First-principles data

LiCl (P63mc) by DFT-r2SCAN → volumetric mass density 1.737 g/cm3, mean distance to the closest neighbouring atom 2.360 Å, cell parameter a 3.883 Å, c-axis lattice parameter 6.206 Å, avg. NN distance at the Li site (4 neighbors) 2.361 Å; vs expt.: LiCl (Fm-3m): density = 2.06 g/cm³; LiCl (P63mc): a = 3.852, c = 6.118 Å (film, 223 K, powder X-ray diffraction)